- ordered Sn0.5Ge0.5S0.25Se0.75 (Pm, No. 6), +3% biaxial (001) strain at constant perpendicular cell length: r²SCAN calculated band gap 1.32 eV
- Au-Ag-Pb compound AuAgPb3 (C2, No. 5), -3% strain applied along the [001] axis: PET-MAD-S 1.6 (machine-learned potential) volume 26.6 Å³ per atom
- SnO (Pmn21): PET-OMat-S+D3(BJ) (machine-learned potential) volume 18.0 Å³ per atom [observed: SnO (P4/nmm): volume 17.46 Å³/atom (diffraction)]
- Ag2In2Bi (P3m1): PET-OMat-S (machine-learned potential) energy of formation 0.05 eV per atom
- Mg2SSe (P4/mmm), -0.75% uniaxial strain along [110]: WC mean electron mass 0.31 electron masses
- Mn-Co-Ni compound MnCoNi2 (Pmmm, No. 47): LDA density of states within about 0.4 eV of the Fermi level 1.416 states/eV per atom, largest spin moment on one atom 2.733 μB
- molybdenum rhenium selenide (MoReSe4) (Cm, No. 8): r²SCAN+rVV10 (remark: doubtful: it includes the strain energy of another functional's geometry) energy of formation -0.45 eV per atom
- ordered Ge0.5Si0.5S2 (I-4, No. 82): r²SCAN energy of formation -0.59 eV per atom
- MgCdZn2O4 (Pmm2), -3% biaxial strain in the (100) plane, other dimensions held: GGA-PBE (remark: doubtful) hole mass (harmonic mean over directions) 0.543 m_e
- Sc2GeHfO7 (Cm): LDA energy of formation -3.36 eV per atom
- ordered AlP0.5As0.5 (P3m1, No. 156): PBE+D3 volume 21.8 Å³ per atom
- TiAlO3 (P63/mmc): GGA-PBEsol (remark: doubtful: the average over energy may be far from the value at the Fermi level itself, and can even change the other way) density of states within about 0.2 eV of the Fermi level 0.388 states/eV per atom
- SnSi3CGe3 (Cm), +3% biaxial strain in the (001) plane: GGA-PBEsol longest distance from Si to its first shell of neighbours 2.418 Å, strain normal to the (001) plane -1.997 %
- In2Al5As5Sb2 (R3m, No. 160), (0001) in-plane biaxial strain of +1%: GGA-PBE volume 27.4 Å³ per atom
- MoSTe (R3m, No. 160): PBE+D3(BJ) volume 20.1 Å³ per atom
- lanthanum silver titanium oxide (LaAgTi2O6) (P4/mmm, No. 123): MACE-MPA-0+D3(BJ) (machine-learned potential) energy of formation -2.93 eV per atom